- Sc2SeTe2 (R-3m), ε_biax = +1.6% in the (0001) plane: LDA density of states N(E) averaged over approximately EF ± 0.2 eV 0.106 states/eV per atom, elastic strain energy 3.572 meV atom⁻¹, mean biaxial stress (tension positive) 1.503 GPa
- NbWAgCu (Pmm2): HSE06 density of states N(E) averaged over approximately EF ± 0.2 eV 0.502 states/eV per atom, mean Fermi velocity ⟨vF⟩ 5.327 10⁵ m/s
- VHf2ScC4 (P2/m), constrained to the ScHf2TaC4 lattice: r2SCAN density of states N(E) averaged over approximately EF ± 0.2 eV 0.179 states/eV per atom
- CuPd2Pt3 (P-3m1), at p = 3 GPa: PBEsol density of states N(E) averaged over approximately EF ± 0.2 eV 1.495 states/eV per atom
- CuW5 (P4/mmm): BLYP density of states N(E) averaged over approximately EF ± 0.2 eV 0.658 states/eV per atom
- BeCuSe2 (I-42d), uniaxial strain ε = +0.5% along [110]: HSE06 density of states N(E) averaged over approximately EF ± 0.2 eV 0.510 states/eV per atom
- Hf3SSe3Te2 (Cm), [010] axis strained by -2.25%, remaining dimensions unchanged: rev-vdW-DF2 density of states N(E) averaged over approximately EF ± 0.2 eV 0.167 states/eV per atom, elastic strain energy 3.993 meV atom⁻¹, stress along the uniaxial loading direction (positive for tension) -2.069 GPa
- Ti2CrMo (P4/mmm): rev-vdW-DF2+SOC density of states N(E) averaged over approximately EF ± 0.2 eV 1.389 states/eV per atom, highest spin magnetic moment among all atomic sites 1.918 μB, highest atom-resolved orbital moment mL in absolute value 0.015 μB
- Pt6HfY (P4/mmm): r2SCAN density of states N(E) averaged over approximately EF ± 0.2 eV 0.445 states/eV per atom
- Pt3Mo (Pm-3m), ε_biax = +0.75% in the (001) plane: PBEsol density of states N(E) averaged over approximately EF ± 0.2 eV 1.113 states/eV per atom, mean Fermi velocity ⟨vF⟩ 3.013 10⁵ m/s, spin polarization ratio near the Fermi energy 17.14 %, highest spin magnetic moment among all atomic sites 1.244 μB, elastic strain energy 1.643 meV atom⁻¹, mean biaxial stress (tension positive) 2.529 GPa
- Sn2Ag3Sb (P4/mmm), constrained to the Cu3Sn2Sb lattice: HSE06 (remark: doubtful) density of states N(E) averaged over approximately EF ± 0.2 eV 0.281 states/eV per atom
- Pt4MgCa2Ge3 (P-4m2): r2SCAN density of states N(E) averaged over approximately EF ± 0.2 eV 0.544 states/eV per atom, elastic stiffness coefficient c11 126.8 GPa, elastic stiffness coefficient c12 77.73 GPa, elastic stiffness coefficient c13 111.2 GPa, elastic stiffness coefficient c33 161.0 GPa, elastic stiffness coefficient c44 38.52 GPa
- ordered CdSe0.5Te0.5, two-dimensional crystal: LDA density of states N(E) averaged over approximately EF ± 0.2 eV 0.250 states/eV per atom
- MoIr3 (P63/mmc), -1.5% biaxial strain in the (0001) plane: HSE06 (remark: doubtful: the average over energy may be far from the value at the Fermi level itself, and can even change the other way) density of states N(E) averaged over approximately EF ± 0.2 eV 0.480 states/eV per atom
- HgAgLa2 (Fm-3m): r2SCAN+rVV10 (remark: doubtful) density of states N(E) averaged over approximately EF ± 0.2 eV 0.928 states/eV per atom
- ordered SrSn0.75Si0.25 (Pmm2), [001] axis strained by +3%, remaining dimensions unchanged: LDA density of states N(E) averaged over approximately EF ± 0.2 eV 0.440 states/eV per atom, elastic strain energy 6.207 meV atom⁻¹, stress along the uniaxial loading direction (positive for tension) 2.050 GPa
- γ-nickel, uniaxial strain ε = -0.75% along [111]: TPSS density of states N(E) averaged over approximately EF ± 0.2 eV 1.523 states/eV per atom, mean Fermi velocity ⟨vF⟩ 2.955 10⁵ m/s, spin polarization ratio near the Fermi energy -78.89 %, highest spin magnetic moment among all atomic sites 0.652 μB, elastic strain energy 0.788 meV atom⁻¹, stress along the uniaxial loading direction (positive for tension) -2.744 GPa [experiment: unstrained Ni (Fm-3m): ordered moment 0.6 μB (for Ni, reduced to saturation at 0 K)]
- LaMg4Ba3 (P4/mmm): HSE06 density of states N(E) averaged over approximately EF ± 0.2 eV 0.589 states/eV per atom
- Ga2Cu2Sr (P4/nmm): HSE06 density of states N(E) averaged over approximately EF ± 0.2 eV 0.388 states/eV per atom
- Al4CuNi2 (R-3m): r2SCAN density of states N(E) averaged over approximately EF ± 0.2 eV 0.456 states/eV per atom
- Nb4TaC5 (I4/m), on the lattice of Hf4TaC5: MS0 density of states N(E) averaged over approximately EF ± 0.2 eV 0.378 states/eV per atom
- PdY (Cmcm), constrained to the YCu lattice: optB88-vdW density of states N(E) averaged over approximately EF ± 0.2 eV 0.663 states/eV per atom, mean Fermi velocity ⟨vF⟩ 4.887 10⁵ m/s
- Fe3RhTa4 (P4/mmm), shear strain of +1.5% between the [100] and [001] directions: HSE06 density of states N(E) averaged over approximately EF ± 0.2 eV 0.627 states/eV per atom, spin polarization ratio near the Fermi energy 37.55 %, highest spin magnetic moment among all atomic sites 2.694 μB
- Cu3AsTe4 (I-42m), shear strain of +4.5% between the [110] and [001] directions: rVV10 density of states N(E) averaged over approximately EF ± 0.2 eV 0.408 states/eV per atom
- GaAu2PtSc4 (R-3m): HSE06 density of states N(E) averaged over approximately EF ± 0.2 eV 0.477 states/eV per atom
- Hf3GeO (Cmcm), uniaxial strain ε = -2.4% along [100]: r2SCAN (remark: doubtful: the k-mesh, or the interpolation on it, may be too coarse) density of states N(E) averaged over approximately EF ± 0.2 eV 0.274 states/eV per atom
- InPt3Mg4 (P4/mmm): r2SCAN density of states N(E) averaged over approximately EF ± 0.2 eV 0.282 states/eV per atom
- In2Co2Y3La (Cm), +2% (001) biaxial strain, out-of-plane dimension fixed: WC density of states N(E) averaged over approximately EF ± 0.2 eV 0.729 states/eV per atom
- GaFe5 (C2/m), spin-polarized, FM: LDA density of states N(E) averaged over approximately EF ± 0.2 eV 0.949 states/eV per atom, spin polarization ratio near the Fermi energy 1.72 %, highest spin magnetic moment among all atomic sites 2.078 μB
- Al4Co5 (I4/mmm), ε_biax = -1.5% in the (001) plane: LDA density of states N(E) averaged over approximately EF ± 0.2 eV 1.174 states/eV per atom, spin polarization ratio near the Fermi energy -36.44 %, highest spin magnetic moment among all atomic sites 0.452 μB
- Nb2GeAs3 (P-4m2): r2SCAN+rVV10 density of states N(E) averaged over approximately EF ± 0.2 eV 0.242 states/eV per atom
- PbHf3 (Cmcm): WC density of states N(E) averaged over approximately EF ± 0.2 eV 0.773 states/eV per atom